First-principles data

compound, space group, system, functional, remark, result, experiment
Ba3In2P4, C2/c, "Cd substituting for In, 1 in 8", PBEsol, -, computed max. energy gap near EF 1.106 eV; computed energy separation between the highest filled and lowest empty states 0.000 eV, -
silver pyrotungstate, "P-1, No. 2", "Mo_W (5-fold site), 1 in 8", GW (G0W0@PBEsol), -, computed max. energy gap near EF 2.554 eV; computed energy separation between the highest filled and lowest empty states 2.554 eV, -
wurtzite cadmium(II) sulfide, -, -, HSE06, -, computed max. energy gap near EF 2.182 eV; computed energy separation between the highest filled and lowest empty states 2.182 eV, band gap 2.45 eV (wurtzite)
In2Ga5P6As, P1, "Pb substituting for In (next to 2 As and 2 P), 1 in 4", HSE06, -, computed max. energy gap near EF 0.971 eV; computed energy separation between the highest filled and lowest empty states 0.000 eV, -
SrTl2O2, "R-3m, No. 166", "Hg_Tl, 1 in 14", HSE06+D3(BJ), -, computed max. energy gap near EF 1.039 eV; computed energy separation between the highest filled and lowest empty states 0.804 eV; M_tot per cell 1 μ_B; highest spin magnetic moment among all atomic sites 0.189 μ_B, -
Ti2GeO6, "C2/c, No. 15", "Fe_Ge, 1 in 4", PBEsol, -, computed max. energy gap near EF 1.034 eV; computed energy separation between the highest filled and lowest empty states 1.034 eV, -
ScSbO4, "P21/c, No. 14", "V_O (q = 0) (next to 2 Sb and 1 Sc), 24-atom cell", HSE06, -, computed max. energy gap near EF 2.598 eV; computed energy separation between the highest filled and lowest empty states 2.598 eV, -
NaBe4As3, "P4/mmm, No. 123", "V_As (q = 0) (4-fold site), 64-atom cell", HSE06, -, computed max. energy gap near EF 0.809 eV; computed energy separation between the highest filled and lowest empty states 0.000 eV, -
InAl3P3As, "Pmm2, No. 25", "P_As (q = 0), 64-atom cell", HSE06, -, computed max. energy gap near EF 2.077 eV; computed energy separation between the highest filled and lowest empty states 2.077 eV, -
CuPtF6, "P-1, No. 2", "Ga_Cu (site 1 of 2), 1 in 6", B3LYP, doubtful, computed max. energy gap near EF 1.500 eV, -
hexagonal gallium sesquisulfide, -, "In_Ga (site 2 of 2), 1 in 12", r2SCAN0, -, computed max. energy gap near EF 3.816 eV; computed energy separation between the highest filled and lowest empty states 3.816 eV, "undoped Ga2S3 (monoclinic, Cc): band gap 3.05 eV (single crystal, 300 K, thermoreflectance)"
SiSn, I-4, "Pb substituting for Si (next to 4 Si), 1 in 15", HSE06, -, computed max. energy gap near EF 0.898 eV; computed energy separation between the highest filled and lowest empty states 0.898 eV, -
Cd5HgS3Se3, P3m1, "neutral Cd interstitial, 36-atom cell", r2SCAN, -, computed max. energy gap near EF 0.943 eV; computed energy separation between the highest filled and lowest empty states 0.943 eV, -
TeO3, R-3c, -, vdW-DF-cx, -, computed max. energy gap near EF 1.485 eV; computed energy separation between the highest filled and lowest empty states 1.485 eV, "band gap 3.25 eV (VF3-type rhombohedral (phase I, beta-TeO3), powder)"
Sn3S3Se2Te, "P1, No. 1", "Sb_Te, 1 in 4", HSE06+D3(BJ), -, computed max. energy gap near EF 0.490 eV; computed energy separation between the highest filled and lowest empty states 0.000 eV, -
kesterite copper zinc tin selenide, "I-4, No. 82", "Ge_Cu (site 1 of 2), 1 in 8", HSE06, -, computed max. energy gap near EF 0.264 eV; computed energy separation between the highest filled and lowest empty states 0.000 eV, "undoped Cu2ZnSnSe4 (kesterite, I-4): band gap 1.0 eV (approximate value)"